copper manganese aluminum oxide Cu2MnAlO4 in #164 / r2SCAN meta-GGA / DOS within ~0.2 eV of E_F: 0.261 states/eV per atom / electron spin polarization in an energy window around E_F: 100 % / largest local magnetic moment (spin contribution): 3.801 Bohr magnetons
Nb4SiC2P in #187 / r2SCAN meta-GGA / DOS within ~0.2 eV of E_F: 0.312 states/eV per atom
CrNi3 intermetallic in #47, under biaxial strain of +1.5% in the (001) plane, other dimensions fixed / DFT (PBEsol) (remark: doubtful: the cells may be in different spin or electronic states, so their differences needn't come from the stated change) / DOS within ~0.2 eV of E_F: 1.348 states/eV per atom
SrAuGa6 intermetallic in #123 / optB88-vdW / DOS within ~0.2 eV of E_F: 0.325 states/eV per atom
Ir3Ni2GeSi4 in #38 / DFT-LDA / DOS within ~0.2 eV of E_F: 0.450 states/eV per atom
Hf4Ni intermetallic in #72 / r2SCAN meta-GGA / DOS within ~0.2 eV of E_F: 0.760 states/eV per atom
scandium copper germanide Sc2Cu6Ge in #12, [100] axis strained uniaxially by +3% / DFT (PBEsol) / DOS within ~0.2 eV of E_F: 0.474 states/eV per atom / σ_uniaxial (tensile > 0): 0.858 GPa
VPd6Au2 intermetallic in #12 / r2SCAN meta-GGA / DOS within ~0.2 eV of E_F: 0.828 states/eV per atom / electron spin polarization in an energy window around E_F: 36.56 % / largest local magnetic moment (spin contribution): 1.734 Bohr magnetons
Au2PSe in R-3m / r2SCAN meta-GGA / DOS within ~0.2 eV of E_F: 0.429 states/eV per atom / ⟨v_F⟩: 8.368 10⁵ m/s
Na3Ga intermetallic in #123 / DFT (PBEsol) / DOS within ~0.2 eV of E_F: 0.526 states/eV per atom / ⟨v_F⟩: 6.704 10⁵ m/s
TiNb3Ga4 in Pmm2, +3% biaxial strain in the (001) plane / HSE06 hybrid DFT / DOS within ~0.2 eV of E_F: 0.358 states/eV per atom
LiBi intermetallic in #194 / WC (remark: doubtful) / DOS within ~0.2 eV of E_F: 0.394 states/eV per atom
β-iron monoboride in #62 / DFT (PBEsol) / DOS within ~0.2 eV of E_F: 0.792 states/eV per atom / electron spin polarization in an energy window around E_F: -76.70 % / isotropic shear modulus μ (Hill approximation): 146.1 GPa / isotropic Young's modulus in the Voigt–Reuss–Hill (VRH) scheme: 380.0 GPa / largest local magnetic moment (spin contribution): 1.165 Bohr magnetons / VRH Poisson's ratio: 0.300; vs observed: Young's modulus = 343 GPa (298 K), ordered moment = 1.1 μB (for Fe, 4 K, magnetisation), Poisson's ratio = 0.15
ZrNi2As2 in I4/mmm / r2SCAN meta-GGA / DOS within ~0.2 eV of E_F: 0.498 states/eV per atom
Mg2Sc2Li intermetallic in #139, under biaxial strain of +3% in the (100) plane, other dimensions fixed / r2SCAN meta-GGA (remark: doubtful: the average over energy may be far from the value at the Fermi level itself, and can even change the other way) / DOS within ~0.2 eV of E_F: 0.938 states/eV per atom
Ce2O2Cl5 in #65, under biaxial strain of -2.25% in the (010) plane / HSE03 / DOS within ~0.2 eV of E_F: 0.429 states/eV per atom
barium aluminum bismuth antimonide Ba6AlBiSb in #174 / r2SCAN-L / DOS within ~0.2 eV of E_F: 0.976 states/eV per atom
In3AsSb2 in #8 / HSE06 hybrid DFT / DOS within ~0.2 eV of E_F: 0.344 states/eV per atom
IrCu3Al3 in R3m / r2SCAN meta-GGA / DOS within ~0.2 eV of E_F: 0.361 states/eV per atom
titanium molybdenum boride Ti3MoB4 in #166, with the lattice vectors of Ti3CrB4 / r2SCAN meta-GGA / DOS within ~0.2 eV of E_F: 0.359 states/eV per atom
HfZrCo2Pt2Zn2 in P-4m2 / HSE06 hybrid DFT / DOS within ~0.2 eV of E_F: 0.253 states/eV per atom / electron spin polarization in an energy window around E_F: 85.24 % / largest local magnetic moment (spin contribution): 1.649 Bohr magnetons
molybdenum cobalt nickel silicide Mo2CoNi2Si4 in #156 / r2SCAN+SOC / DOS within ~0.2 eV of E_F: 0.433 states/eV per atom
platinum tin molybdenum selenide PtSnMoSe6 in #156 / DFT-LDA / DOS within ~0.2 eV of E_F: 0.220 states/eV per atom
TiSnS2Se2 in #12 / r2SCAN meta-GGA / DOS within ~0.2 eV of E_F: 0.182 states/eV per atom